Calculated properties

compound  space group  case  theory  remark  result  measured
TaNbPt2Pd8  C2/m  +3% uniaxial deformation along [100]  mBEEF  -  electronic density of states near the Fermi level (within about 0.4 eV) 0.624 states/eV per atom  -
TaBiV2O10  Amm2  -  TASK  doubtful  orientationally averaged effective hole mass (harmonic average) 0.808 m_e  -
Mg2GeO4  Fddd  -  r2SCAN  -  computed VBM–CBM gap 3.95 eV  Mg2GeO4 (spinel, Fd-3m): optical gap 5.1 eV (film, spectroscopic ellipsometry)
Ba3FeNb2O9  P-3m1  -  PBEsol+DMFT  -  largest long-lived d-shell local moment in the paramagnetic state 3.813 Bohr magnetons; largest unscreened (instantaneous) d-shell local moment 3.847 Bohr magnetons  -
MgCd2Se2Te  Imm2  -  PET-OMat-S (machine-learned potential)  without LO-TO splitting  highest optical phonon frequency at Γ 264 cm-1  -
RhNiAl2  Cmmm  -  HSE03  doubtful: it relaxed to a cell whose proportions differ from the given one's by over 8%  min. optical phonon freq. at Γ (imag. as negative) 120.3 cm-1  -
tetragonal SiS2  I-42d  -  LDA  -  computed VBM–CBM gap 2.98 eV  -
wurtzite BeO  P6_3mc  (10-10)-plane biaxial strain: -1%  Tersoff (force field)  -  cell volume per atom 7.3 Å³ per atom  unstrained BeO (P63mc): volume 6.90 Å³/atom (diffraction)